Compound & Space group & Theory & Cell volume per atom [Å³/atom] & experiment \\
\hline
Au4Rh4Mn5Si & Cmmm, orthorhombic & r²SCAN & 15 & - \\
MoZnO4 & C2/m, monoclinic & r²SCAN & 13 & MoZnO4 (P-1): volume = 14.27 Å³/atom (diffraction) \\
BiLi7Se2 & C2/m, monoclinic & r²SCAN & 18 & - \\
Cu2Mg2Sr2BaAs2P2 & P-3, trigonal & HSE06 & 24 & - \\
ordered In0.5Ga1.5S3 & Pc, monoclinic & r2SCAN+rVV10 & 23 & - \\
magnesite (MgCO3) & - & r2SCAN+rVV10 & 9 & volume = 9.30 Å³/atom (diffraction) \\
Hf20SrS12 & P2/m, monoclinic & r²SCAN & 20 & - \\
Cu6Cd5PtAl6S18 & Cm & r2SCANh & 20 & - \\
Y2Se3 & R-3m, rhombohedral & r2SCAN+rVV10 & 28 & - \\
GdLi3N2 & Ia-3, cubic & r²SCAN & 12 & - \\
YIn2P3O12 & Imma, orthorhombic & r²SCAN & 11 & - \\
Cu4V3 & Fmmm, orthorhombic & PBEsol & 12 & - \\
MoIn31Se40S8 & P1, triclinic & r2SCAN+rVV10 & 25 & - \\
BiGa3CdNi4 & P4/nmm, tetragonal & PBEsol & 15 & - \\
Cr3GaO6 & R3, rhombohedral & HSE06 & 10 & - \\
Li3Ca8Co5Si8O32 & P-1 & r²SCAN & 12 & - \\
W2AgS4I & P2/c, monoclinic & r2SCAN+rVV10 & 22 & - \\
AlBa3HO4 & Pnma, orthorhombic & r2SCAN+rVV10 & 17 & volume = 17.20 Å³/atom (293 K, diffraction) \\
Re2Zn4Te3O20 & P-3, trigonal & r2SCAN+rVV10 & 12 & - \\
BC2N & R3m, rhombohedral & r2SCAN+rVV10 & 6 & - \\
Ga35CuN36 & P3m1, trigonal & r²SCAN & 11 & - \\
PtNiW & Imm2, orthorhombic & r²SCAN & 14 & - \\
Hf2Y3N5 & P6_3/mmc, hexagonal & r²SCAN & 13 & - \\
PdAg24Ca7F48 & Cm, monoclinic & r²SCAN & 16 & - \\